Simulation summary

- NbWSSe3 (P3m1), at 8 GPa: HSE06+D3(BJ) theoretical band-gap energy 0.0 eV
- Ni₃IrCo₄ (C222): r²SCAN theoretical band-gap energy 0.0 eV
- BiSeO (I4/mmm), at 2 GPa: GGA-PBEsol theoretical band-gap energy 0.2 eV
- Zn3InGaSe6 (R3m): HSE (remark: doubtful: the cells may differ in a second way, such as a distortion that only some of them made, so their differences needn't come from the stated change) theoretical band-gap energy 0.0 eV
- In₂Ga₄NP₄As (P1), +1% biaxial strain in the (100) plane: r2SCAN+rVV10 theoretical band-gap energy 0.5 eV
- Mg2NiCu (P4/mmm): HSEsol theoretical band-gap energy 0.0 eV
- In₄SOTe₄ (Imm2): GGA-PBEsol theoretical band-gap energy 0.5 eV
- PdS2Cl6 (P-1), at 1 GPa: HSE12 theoretical band-gap energy 3.5 eV
- Ir2ZnGe (Fm-3m): HSE theoretical band-gap energy 0.0 eV
- NiAs-type barium monoxide: HSE theoretical band-gap energy 3.8 eV [observed: BaO (rocksalt, Fm-3m): band gap = 4.0 eV]
- magnetite (ferrosoferric oxide), at 15 GPa: HSE theoretical band-gap energy 0.0 eV
- ZnNi2In (Pmm2), on the lattice of ZnPt2In: HSEsol theoretical band-gap energy 0.0 eV
- ScCuSSe (C2/m): HSE theoretical band-gap energy 1.8 eV
- anti-Ruddlesden-Popper Ca₄Sb₂O: HSE theoretical band-gap energy 1.6 eV
- 2H-zinc(II) sulfide, at 6 GPa: DFT-LDA theoretical band-gap energy 2.3 eV [observed: ZnS (2H, P63mc) at ambient pressure: band gap = 3.91 eV (2 K, gap at Gamma)]
- half-Heusler ZrIrSb, -2.4% biaxial strain in the (001) plane: HSE theoretical band-gap energy 2.0 eV [observed: unstrained ZrIrSb (F-43m): optical gap = 1.9 eV (diffuse reflectance)]